Calculated properties

## Mg6TiO8 (Fm-3m), +1% uniaxial strain along [001]
DFT (r2SCAN) results
frequency of the lowest Γ-point optical mode (negative values denote imaginary frequencies): 190.6 1/cm

## trititanium aluminide (Pm-3n)
HISS results
mean atomic volume: 16.7 Å^3/atom
lab value: Ti3Al (P63/mmc): volume = 16.72 Å³/atom (300 K, diffraction)

## HfZr2Ni4As4 (Pm)
DFT-PBEsol results
optical reflectivity at a wavelength of 589 nm: 51.29 %
n(589 nm): 3.531
imaginary refractive index (589 nm): 2.910
n(193 nm): 2.078
imaginary refractive index (193 nm): 2.214

## Ca2TiSe4 (Cmmm)
GW (G₀W₀@r2SCAN) results
calculated lowest direct bandgap: 1.654 eV
optical transition energy (median): 5.218 eV

## cubic barium titanium oxide (Pm-3m)
PET-MAD-S 1.6 (machine-learned potential) results
mean atomic volume: 12.7 Å^3/atom
lab value: volume = 12.87 Å³/atom (diffraction)

## HfRuCl6 (P-31m)
DFT (LDA) results
calculated electronic band gap: 1.46 eV

## V6TaMn (Cmmm)
DFT-PBEsol results
calculated electronic band gap: 0.00 eV

## C6H6In2I2Se4 (P-1), under an applied pressure of 1 GPa
HSE06+D3 results
calculated electronic band gap: 3.36 eV

## Ca2LaRuO6 (P-1)
DFT-PBEsol results
net spin moment: 0.30 μB per atom

## C2H2BClF3N (P-1), at 1 GPa
r2SCAN+D3(BJ) results
remark: without LO-TO splitting
ω_max(Γ): 3162 1/cm

## CsCN (Pmmn)
DFT (r2SCAN) results
frequency of the lowest Γ-point optical mode (negative values denote imaginary frequencies): 26.26 1/cm
relative permittivity εr (electronic contribution, averaged over directions): 2.072
long-wavelength index of refraction (isotropic average): 1.439

## SrCuMnGe2 (F222), F222 site ordering
HSEsol results
remark: not the ground state; doubtful: it includes the strain energy of another functional's geometry
energy relative to the ordered I-4m2 structure: 46.82 meV per atom

## C2H2N2O (Pnma)
DFT (LDA) results
calculated lowest direct bandgap: 3.792 eV

## CaIn2PbCl6 (R3)
hybrid DFT (HSE06) results
mean atomic volume: 32.9 Å^3/atom

## CuSbAs2 (I-42d), +3% isotropic strain within the (001) plane
v2-sregTM results
density of electronic states g(E) within roughly 0.2 eV on either side of the Fermi level: 0.136 states/eV per atom

## ZnCrO2 (Cmmm)
EV93 results
net spin moment: 0.00 μB per atom

## CeLi2Zn3 (P6/mmm)
MACE-MPA-0 (machine-learned potential) results
K0: 52 GPa

## lead(II) carbonate (Pmmn), under an applied pressure of 8 GPa
r2SCAN+rVV10 results
mean atomic volume: 11.0 Å^3/atom
lab value: PbCO3 (Pnma) at ambient pressure: volume = 13.50 Å³/atom (diffraction)

## TaNiCo4 (F-43m)
MACE-MPA-0 (machine-learned potential) results
remark: without LO-TO splitting
ω_max(Γ): 356 1/cm

## V (Im-3m), +1.5% uniaxial strain along [111]
HISS results
mean atomic volume: 12.8 Å^3/atom
lab value: unstrained V (Im-3m): volume = 13.94 Å³/atom (diffraction)

## Ba2NiO2F2 (I4/mmm)
DFT (r2SCAN) results
net spin moment: 0.17 μB per atom

## Mg3Al2P4 (C2/c)
hybrid DFT (HSE06) results
d_min(Al–first shell): 2.356 angstrom
distance from aluminum to the furthest atom in its first coordination sphere: 2.402 angstrom

## NaCuBrI (P3m1), on the lattice of AgCuBrI
PET-OMat-S (machine-learned potential) results
frequency of the lowest Γ-point optical mode (negative values denote imaginary frequencies): 22.25 1/cm

## bcc Fe (Im-3m), -1.6% uniaxial strain along [111]
DFT (LDA) results
net spin moment: 2.01 μB per atom
lab value: unstrained Fe (Im-3m): saturation moment per atom = 2.22 μB (bulk)

## TiTaMn4 (F-43m)
LAK results
remark: doubtful: it includes the strain energy of another functional's geometry
E_form: 0.19 eV/atom

## ordered Sn0.75Ge0.25S (R3m)
DFT-PBEsol results
remark: without LO-TO splitting
ω_max(Γ): 214 1/cm

## SrCuSCl (P4/nmm)
OFR2 results
mean atomic volume: 20.4 Å^3/atom

## Ti3Ru2NiGa2Al (Amm2)
DFT-PBEsol results
density of electronic states g(E) within roughly 0.2 eV on either side of the Fermi level: 0.703 states/eV per atom

## β-TaNO (P21/c), +2.25% shear strain between [001] and [010]
MVS results
calculated lowest direct bandgap: 2.796 eV
lab value: unstrained TaNO (P21/c): smallest direct gap = 2.67 eV (powder, optical)

## MnGe4S5 (I4), FM state
DFT-PBEsol results
mean atomic volume: 18.6 Å^3/atom

## Au4InSn2Sb (I4/mmm)
DFT (r2SCAN) results
density of electronic states g(E) within roughly 0.2 eV on either side of the Fermi level: 0.409 states/eV per atom

## In3BN4 (R-3m), under an applied pressure of 6 GPa
hybrid DFT (HSE06) results
calculated electronic band gap: 1.41 eV